Computed values

Compound	Space group	Method	Remark	Calculated electronic band gap [eV]	experiment
cubic ordered GaAs₀.₇₅P₀.₂₅	#215	r2SCAN meta-GGA	-	1.28	GaAs0.75P0.25 (alloy, F-43m): band gap 1.72 eV (film, photoluminescence)
cubic Tl₂TeCl₆	#225	r²SCAN+rVV10	-	2.59	-
tetragonal ordered MgSn₀.₅Si₀.₅N₂	#121	r2SCAN meta-GGA	-	1.82	-
triclinic Bi₆RuO₁₂	#2	r2SCAN meta-GGA	-	0.00	-
orthorhombic digallium trisulfide	#44	r2SCAN meta-GGA	-	1.95	Ga2S3 (α): optical gap 3.42 eV (77 K)
orthorhombic Ag₂CdSiTe₂Se₂	#42	r²SCAN+rVV10	-	0.43	-
monoclinic Li₂Ba₂ThSe₅	#12	r²SCAN+rVV10	-	1.78	-
monoclinic InAsTe₃	#11	r²SCAN+rVV10	-	0.00	-
Ba2SrUO6	P21/c	r2SCAN meta-GGA	-	2.51	-
rhombohedral Ba₃LaYS₆	#167	r²SCAN+rVV10	-	2.56	-
orthorhombic CeCrS₃	#62	r2SCAN meta-GGA	-	0.27	-
orthorhombic Sr₂NbO₃N	#63	r2SCAN meta-GGA	-	0.97	-
triclinic AuClF	#2	r²SCAN+rVV10	-	1.35	-
ZnGeAsP	Cc	r2SCAN meta-GGA	-	1.15	-
Sc5Bi4Se	I4/mmm	r²SCAN+rVV10	-	0.00	-
trigonal AgRuTeO₆	#163	r2SCAN meta-GGA	-	0.23	-
rhombohedral CaFe₂Sb₂(PO₄)₆	#148	r²SCAN+U	-	3.26	-
monoclinic AuCrTe₄	#10	r²SCAN+rVV10	-	0.00	-
ZnMo2O7	P21	r2SCAN meta-GGA	-	3.67	-
orthorhombic KSmF₄	#62	r2SCAN meta-GGA	4f levels left out	8.19	-
orthorhombic Cd₄OS₃	#31	r2SCAN meta-GGA	-	1.14	-
monoclinic BaNp(PO₄)₂	#15	r2SCAN meta-GGA	-	1.69	-
rhombohedral BiSc(BO₃)₂	#148	r2SCAN meta-GGA	-	4.19	-
rhombohedral zirconium disulphide	#166	r²SCAN+rVV10	-	1.09	ZrS2 (C6, P-3m1): band gap 1.68 eV (indirect)